Relaxed structures from a DFT study of 2H-MoTe2 (P63/mmc) with As on 6.25% of the Te sites (1.6×10²¹ cm⁻³); bulk layered crystal, periodic array of neutral dopants, at the undoped r2SCAN+rVV10 lattice

They can include metastable forms, forms that only their symmetry keeps from distorting, and reference structures, such as a clean host or a free molecule. Many lattices were held, and may come from another functional.

A doped cell (Mo8AsTe15), relaxed in r2SCAN+rVV10 on the undoped crystal's lattice:
{"group": "P3m1", "cell": {"a": 7.084, "c": 14.181}, "sites": [["As", "1a", 0, 0, 0.6337], ["Mo", "1a", 0, 0, 0.2539], ["Mo", "1c", "2/3", "1/3", 0.7418], ["Mo", "3d", 0.0005, 0.5003, 0.255], ["Mo", "3d", 0.1626, 0.3252, 0.7423], ["Te", "1a", 0, 0, 0.8736], ["Te", "1c", "2/3", "1/3", 0.1279], ["Te", "1c", "2/3", "1/3", 0.3809], ["Te", "3d", 0.0018, 0.5009, 0.6171], ["Te", "3d", 0.1657, 0.3314, 0.3813], ["Te", "3d", 0.1671, 0.3341, 0.1274], ["Te", "3d", 0.5004, 0.0008, 0.8687]]}
